monoclinic ZnP2: calculated and measured properties

### Band gap
| source | value | notes |
|---|---|---|
| TASK | 1.34 eV | calculated |
| GLLB-SC | 1.39 eV | calculated |
| DD-r2SCANH with spin-orbit coupling | 1.50 eV | calculated |
| DFT-HSE06 | 1.44 eV | calculated |
| DFT-r2SCAN | 0.97 eV | calculated |
| DFT (LDA) | 0.63 eV | calculated |
| PBE+D3 | 0.77 eV | calculated |
| HSE06@PBE | 1.46 eV | calculated |
| evGW0 | 1.66 eV | calculated |
| LAK | 1.24 eV | calculated |
| DD-RSH-CAM with spin-orbit coupling | 1.46 eV | calculated |
| r2SCAN+rVV10 | 0.94 eV | calculated |
| rev-vdW-DF2 | 0.73 eV | calculated |
| DFT-PBE | 0.75 eV | calculated |
| experiment | 1.6 eV | beta, monoclinic, exciton optical spectroscopy |
| experiment | 1.6 eV | black modification (type 2), single crystal, 2 K, from D exciton series, E perpendicular to c |
| experiment | 1.6 eV | a direct gap, at an unstated temperature, from exciton absorption spectra |

### Debye temperature
| source | value | notes |
|---|---|---|
| DFT-r2SCAN | 443 K | calculated |
| experiment | 288 K | β, monoclinic |

### Bulk modulus
| source | value | notes |
|---|---|---|
| DFT-r2SCAN | 76 GPa | calculated |
| r2SCAN+rVV10 | 78 GPa | calculated |
| experiment | 64.5 GPa | single crystal, ultrasonic velocities |

### Density
| source | value | notes |
|---|---|---|
| r2SCAN+rVV10 | 3.63 g/cm³ | calculated |
| DFT-HSE06 | 3.53 g/cm³ | calculated |
| LAK | 3.46 g/cm³ | calculated |
| DFT-PBE | 3.497 g/cm³ | calculated |
| DFT-r2SCAN | 3.59 g/cm³ | calculated |
| experiment | 3.55 g/cm³ | β, monoclinic |

### Static dielectric constant
| source | value | notes |
|---|---|---|
| DFT-r2SCAN | 10.1 | calculated |
| experiment | 9.3 | along c |
| experiment | 10.1 | along b |
| experiment | 9.1 | along a |